Computed values

LDA gives the (010) surface of In2Ga3P4As (Cm) (4.0 Å film) a computed energy gap of 1.74 eV.
HSE06 predicts that a CaLa2ThN4(100) slab (I4/mmm) (10.2 Å film) has a computed energy gap of 1.95 eV.
HSE12s gives a sheet of Mo2S3Te (C2/m) (2 layers) a computed energy gap of 1.65 eV.
HSE06 gives a CdTe(001) slab (Pbca) (8.0 Å film) a computed energy gap of 2.41 eV. In experiments on bulk CdTe (F-43m), the band gap is 1.5 eV (bulk).
HSE06 gives a (100) slab of WPt2Ni (about 10 Å thick ({110} on the underlying tetragonal axes), with Mn for the outermost Ni) a computed energy gap of 0.00 eV.
HISS gives a (11-20) film of Ni2CuIn2 (about 8 Å thick (on the ordered crystal's own axes), with Ag for the outermost In) a computed energy gap of 0.00 eV.
PBEsol predicts that a (10-10) slab of Zr6CuAs2 (about 13 Å thick (on the ordered crystal's own axes), with Hf for the outermost Zr) has a computed energy gap of 0.00 eV.
HSEsol gives CaSb2F12 (C2) a computed energy gap of 7.21 eV.
vdW-DF-C09 gives AlGaPSb (Pm) (remark: doubtful: the gap is so narrow that the bands may be crossed or inverted) a computed energy gap of 0.04 eV.
PBEsol predicts that TaMnCoAl (F-43m) (remark: doubtful: the gap is so narrow that the bands may be crossed or inverted) has a computed energy gap of 0.13 eV.
HSE06 predicts that MnBiS2Br (C2/m) (remark: not the ground state) has a computed energy gap of 2.18 eV.
PBEsol predicts that Zn5In2TeSe7 (Cm) has a computed energy gap of 0.56 eV.
r2SCAN predicts that MgZn4Se4Te (Cm) has a computed energy gap of 1.78 eV.
r2SCAN predicts that Fe5Pt4Ni (Pmmm) has a computed energy gap of 0.00 eV.
HSE06 predicts that a V5MoMn4(101) slab (P4/mmm) (5.6 Å film) has a computed energy gap of 0.00 eV.
HSE06 gives the (111) surface of Sr2Ca6Ir (Fm-3m) (6.5 Å film) a computed energy gap of 0.00 eV.
PBEsol gives a MgSc5N6(010) slab (C2/m) (14.2 Å film) a computed energy gap of 0.00 eV.
HSE06 predicts that GdO2 (C2/m) has a computed energy gap of 5.45 eV.
PBEsol gives a Pt2PdSn6(10-10) slab (P-3m1) (7.9 Å film) a computed energy gap of 0.00 eV.
r2SCAN+D4+SOC predicts that a BaCuSF(100) slab (P4/nmm) (8.1 Å film) has a computed energy gap of 2.02 eV. In experiments on bulk BaCuSF (P4/nmm), the optical gap is 3.2 eV (at about 300 K).
r2SCAN+rVV10 predicts that a sheet of MoO2Cl2 (Cc) (1 layer) has a computed energy gap of 2.52 eV.
r2SCAN predicts that a LaRhPdSbAs(100) slab (P4/nmm) (4.5 Å film) has a computed energy gap of 0.00 eV.
HSE06 predicts that a (10-10) film of Sc2FeCo3 (about 8 Å thick (on the ordered crystal's own axes), with Nb for the outermost Sc) has a computed energy gap of 0.00 eV.
PBEsol gives LaRh2SbAs (P4/nmm) a computed energy gap of 0.00 eV.